[DFT-LDA] Ge2C (P3m1), at 6 GPa: near-Fermi-level density of states (DOS, window half-width ≈ 0.4 eV) = 0.146 states/eV per atom
[DFT (PBE)] Ti4CoNiCu2 (P4mm): near-Fermi-level density of states (DOS, window half-width ≈ 0.2 eV) = 0.891 states/eV per atom, spin polarization near the Fermi level = -17.82 %, maximum local spin moment = 1.028 μB
[WC] Ga2InB3N6 (P3m1): calculated band-gap energy = 0.52 eV
[MS2] Hf3Mo3Sn2 (R32), -1.2% biaxial strain parallel to (11-20): near-Fermi-level density of states (DOS, window half-width ≈ 0.2 eV) = 0.909 states/eV per atom
[CHGNet 0.3.0+D3(BJ) (machine-learned potential)] ScInAl4N6 (Cm): mean atomic volume = 11.7 A^3/atom
[DFT-LDA] Pd3Pt3Si2 (Pmmm): near-Fermi-level density of states (DOS, window half-width ≈ 0.2 eV) = 0.314 states/eV per atom
[rVV10] Ge2SbScTe5 (P3m1): hole eff. mass (directional harmonic avg.) = 0.155 m0
[DFT (r2SCAN)] GdAu3Al7 (R-3c): near-Fermi-level density of states (DOS, window half-width ≈ 0.4 eV) = 0.179 states/eV per atom, spin polarization near the Fermi level = -6.74 %, maximum local spin moment = 7.115 μB
[DFT-LDA] InBSb2 (P-4m2): bulk modulus B = 66 GPa
[DFT (PBEsol)] NaLaSn2O6 (P4/mmm): crystallographic density D_x = 6.225 g cm⁻³, mean nearest-neighbour distance = 2.175 Å, lattice constant a = 4.021 Å, lattice parameter c = 8.173 Å, average Sn-site bond length (6 nearest neighbors) = 2.037 Å
[DFT (PBEsol)] SiGe5N8 (Pm), +1.5% biaxial strain in the (010) plane: mean atomic volume = 12.5 A^3/atom
[hybrid DFT (HSE06)] SrSnF2I2, isolated sheet, cell parameters taken from CaSnF2I2: calculated band-gap energy = 3.10 eV
[DFT (r2SCAN)] RbCoInF6 (Imma): calculated E_CBM − E_VBM over the mesh k-points only (may exceed the true E_g, taken as 0 if below 0.1 eV) = 1.63 eV
[DFT-LDA] rhombohedral Bi2Te3 (R-3m): calculated band-gap energy = 0.00 eV [expt.: band gap = 0.15 eV (rhombohedral tetradymite, spectroscopy)]
[hybrid DFT (HSE06)] Cu2CoSiS4 (I-42m): maximum local spin moment = 2.445 μB
[GW (G0W0 from PBE)] ordered Sc0.5Al0.5N (P4/mmm), under uniaxial strain of -1% in the [100] direction: calculated band-gap energy = 1.66 eV
[SevenNet-0 (machine-learned potential)] IrCu5 (C2/m): bulk modulus B = 165 GPa
[DFT-LDA] CoNiCuIn (F-43m): mean atomic volume = 12.4 A^3/atom
[DFT (PBEsol)] BaAgTeF (P4/nmm): ΔE_f = -2.00 eV/atom
[PBE+U] Ag8MnO6 (R-3): mean atomic volume = 13.9 A^3/atom
[DFT (r2SCAN)] InGa2AlO6 (R3): conduction-band effective mass = 0.28 m0
[optB88-vdW] Mo3CrN4 (P-6m2), -0.8% biaxial strain in the (0001) plane: near-Fermi-level density of states (DOS, window half-width ≈ 0.2 eV) = 0.505 states/eV per atom
[rev-vdW-DF2] GeVCSn (R3m): crystallographic density D_x = 5.895 g cm⁻³, mean nearest-neighbour distance = 2.190 Å, lattice constant a = 3.140 Å, lattice parameter c = 25.17 Å, average V-site bond length (3 nearest neighbors) = 1.923 Å
[GFN1-xTB (tight binding)] InGa2AlP4 (Cm), +2% biaxial strain parallel to (010): mean atomic volume = 23.5 A^3/atom